Calculated properties

crystal & space group & functional & result & experiment \\
\hline
double perovskite Ca2ZnWO6 & - & HSE06 & theoretical smallest direct gap 4.70 eV & - \\
Pb4TiO6 & Cc & HSE06 & theoretical smallest direct gap 3.44 eV; ρ 7.41 g/cm³; signed distance to the hull of all other phases (positive above) 85 meV atom⁻¹ & - \\
Cd3BeSe4 & I-42m & HSE06+D3 & theoretical smallest direct gap 2.16 eV; ρ 5.66 g/cm³ & - \\
Zn5TeSe4 & I-4m2 & r²SCAN+rVV10 & theoretical smallest direct gap 1.59 eV & - \\
AlSbTe & Pnma & HSE06 & theoretical smallest direct gap 1.48 eV & - \\
RbScSe2 & R-3m & HSE06 & theoretical smallest direct gap 3.12 eV & - \\
Mg6NiO8 & Fm-3m & r2SCAN & theoretical smallest direct gap 2.17 eV & - \\
silver tetraiodobismuthate (AgBiI4) & Imma & HSE06 & theoretical smallest direct gap 2.07 eV & AgBiI4 (alloy, Fd-3m): smallest direct gap 1.8 eV (film, UV-vis absorption) \\